Compound  Symmetry  Functional  Remark  Result  experimental value
TbAlSi2 (terbium aluminum silicide)  P-3m1, No. 164  r²SCAN  4f moments left out  magnetic moment 0.00 μB/atom  -
Ba2As  P-3m1  r2SCAN+rVV10  -  D_calc 3.67 g/cm3; ΔE vs. competing phases 75 meV atom⁻¹; cohesion energy 3.57 eV/atom; electronic DOS g(EF) 0.48 per eV per atom  -
(01-13)-oriented K3Sc3Te2Se4 surface  P-3m1, No. 164  r2SCAN+rVV10  -  E_surf 0.46 J/m^2  -
vanadia (V2O5)  C2/m, No. 12  HSE  -  computed direct gap Eg^dir 3.97 eV  V2O5 (Pmmn): smallest direct gap = 2.3 eV (powder, diffuse reflectance)